Calculated properties

monoclinic hafnium titanium vanadium sulfide HfTi₂VS₈ (P2/m) was studied in DFT (r2SCAN), where its magnetic moment per atom equals 0.08 μ_B/atom.

Within PET-OMat-S (machine-learned potential), InGa3P3As (Cm) is found to have a formation energy from the elements of -0.33 eV atom⁻¹.

A nanosheet of SnGeSe₂ (+4% biaxial strain in its plane) was studied in hybrid DFT (HSE06) (remark: doubtful), where its ionisation energy equals 5.33 eV.

Within SevenNet-l3i5+D3(BJ) (machine-learned potential), rhombohedral yttrium gallium oxide YGaO₃ (R32) is found to have an elastic constant C44 of 57.07 GPa, a VRH Poisson's ratio of 0.332, a polycrystalline longitudinal sound velocity of 6.615 km/s, a v_t (polycrystal) of 3.321 km/s and a Θ_D (elastic) of 481.2 K.

h-BN (P63/mmc) was studied in DFT-LDA, where its computed E_g equals 3.43 eV. Measurements on it find a band gap of 6.1 eV (h-BN).

Within PET-OMat-S (machine-learned potential), trigonal Zn₈S₇Se (P3m1) is found to have a formation energy from the elements of -0.80 eV atom⁻¹.

Within DFT (PBE), trigonal Fe₃Co₂Pt intermetallic (P3̄m1) (remark: doubtful: it includes the strain energy of another functional's geometry) is found to have a formation energy from the elements of -0.05 eV atom⁻¹.

FeMn2CSn (P4/mmm) (at 4 GPa) was studied in SevenNet-0 (machine-learned potential), where its average volume per atom equals 11.7 Å³ per atom.

hexagonal SrYMg₄ intermetallic (P6₃mc) (on the lattice of SrCaMg4) was studied in DFT (PBEsol), where its ⟨d_NN⟩ equals 3.271 Å and its mean Y-site bond distance (CN = 16) equals 3.712 Å.

orthorhombic AlInAsSb (Pmm2) was studied in DFT (PBE), where its average volume per atom equals 29.9 Å³ per atom.

Within PBE+U, Pb7Bi2VO12 (C2) is found to have a highest spin moment of any atom of 0.970 μ_B.

orthorhombic In₄P₃As (Amm2) was studied in DFT (PBEsol), where its v_t (polycrystal) equals 2.483 km/s and its Θ_D (elastic) equals 278.2 K.

Within Stillinger-Weber (force field), 15R-zinc monosulfide (at 6 GPa) is found to have an average volume per atom of 18.8 Å³ per atom. In the lab, ZnS (15-layer polytype, R3m) at ambient pressure shows a volume of 19.85 Å³/atom (diffraction).

orthorhombic hafnium zirconium titanium nitride HfZrTi₂N₄ (Pmmm) (+1.6% biaxial strain in the (010) plane) was studied in DFT-LDA (remark: doubtful), where its E(ε) − E(0) equals 10.78 meV per atom.

Ga3B2P3Sb2 (R3m) was studied in PET-OMAD-S (machine-learned potential) (remark: without LO-TO splitting), where its highest-frequency Γ mode without LO–TO splitting equals 688 cm^-1.

InAgRb₂Cl₆ double perovskite (-0.5% biaxial strain in the (001) plane) was studied in PET-OMat-S+D3(BJ) (machine-learned potential), where its E(ε) − E(0) equals 0.237 meV per atom and its avg. in-plane stress (+ = tension) equals -0.281 GPa.

Within DFT (PBEsol), trigonal GaIn₅PAs₅ (P3m1) is found to have a formation energy from the elements of -0.20 eV atom⁻¹.

trigonal Si₅C₄Ge (P3m1) was studied in rev-vdW-DF2, where its formation energy from the elements equals -0.03 eV atom⁻¹.

Within DFT (r2SCAN), orthorhombic diniobium pentoxide (Cmmm) (+2% uniaxial strain along [001]) (remark: doubtful) is found to have a conduction-band effective mass of 0.43 m0. As measured, unstrained Nb2O5 (phase not stated) has an electron mass of 3 m_e (density-of-states).

Within PET-MAD-S 1.6 (machine-learned potential), rhombohedral hafnium tantalum tungsten carbide HfTa₂WC₄ (R3m) is found to have a shear modulus (VRH average) of 149.2 GPa, a polycrystalline Young's modulus (Hill) of 376.1 GPa, an elastic constant C11 of 452.6 GPa, an elastic constant C12 of 146.4 GPa, an elastic constant C13 of 188.4 GPa and an elastic constant C33 of 406.8 GPa.

orthorhombic Mo₂GeSi₃ (Amm2) (+1.6% uniaxial strain along [100]) was studied in DFT (r2SCAN), where its d_max from Mo to its first coordination shell equals 2.698 Å and its average strain perpendicular to the loading direction equals -0.204 %.

Within DFT (PBE), rhombohedral lutetium titanium oxide Lu₄Ti₃O₁₂ (R3̄) is found to have a conduction-band effective mass of 1.46 m0.

orthorhombic CoFe intermetallic (Cmm2) (+3% biaxial strain in the (010) plane) was studied in DFT (PBEsol), where its magnetic moment per atom equals 2.13 μ_B/atom. Measurements on unstrained CoFe (Pm-3m) find a saturation moment per atom of 2.42 μB (ordered alloy).

monoclinic Co₃Pd intermetallic (C2/m) (no spin) was studied in DFT (PBEsol), where its average volume per atom equals 11.2 Å³ per atom.